First-principles data

r²SCAN+rVV10 predicts that SeO2 [Pbcm] has a formation energy of -0.72 eV per atom. Measurements on SeO2 (tetragonal, P42/mbc) find a formation enthalpy of -225.4 kJ/mol (298.15 K).
a test of r²SCAN's magnetic order (no splitting calculated) gives NaSr2OsO6 [P2_1/c] a mean AM spin splitting at the HSE06 level of 0.000 eV.
r2SCAN predicts that NbCoC2 [P4/nmm] has a volume of 9.4 Å³/atom.
r2SCAN gives MgHg2 [Pnma] a crystallographic density D_x of 10.77 g cm⁻³, an E_hull (compound itself excluded from the hull) of 30 meV per atom, an E_coh of 1.00 eV per atom and a density of states at the Fermi level of 0.35 per eV per atom.
r²SCAN+U predicts that NaFeF4 [Cmmm] has a volume of 12.8 Å³/atom. As measured, NaFeF4 (P21/c) has a volume of 12.99 Å³/atom (diffraction).
optB86b-vdW gives TlAgSe [Pnma] a magnetic moment of 0.00 μB/atom.
r2SCAN gives MnFeIr [I4mm] a maximum on-site magnetic moment of 3.66 μB, a μ_0M_s of 0.00 T, a magnitude of the spin polarization at the Fermi level of 0.0 % and an energy change from FM to the most stable non-FM ordering of -39 meV per magnetic atom.
r2SCAN predicts that NaMn2SnS6 [C2/m] (remark: the magnetic order is undecided) has a magnetic moment of 0.00 μB/atom.
r2SCAN gives O3-type NaVS2 a magnetic moment of 0.00 μB/atom.
r2SCAN gives Ni3SiAs5 [P2/m] a magnetic moment of 0.00 μB/atom.
r²SCAN+rVV10 gives CuSc2O4 [I4/mmm] a volume of 10.7 Å³/atom.
r²SCAN+rVV10 predicts that CsSrTeCl [P4/mmm] has an E_hull (compound itself excluded from the hull) of 55 meV per atom.
PBEsol gives K2CoH7 [P63mc] a magnetic moment of 0.00 μB/atom.
r2SCAN predicts that Na5Rh2OsO8 [C2/m] has a crystallographic density D_x of 6.05 g cm⁻³ and an E_coh of 4.36 eV per atom.
PBE predicts that V2CO [R-3m] has a magnetic moment of 0.00 μB/atom.
r2SCAN predicts that EuPdGe [P2_1/c] has a theoretical electronic band gap of 0.00 eV.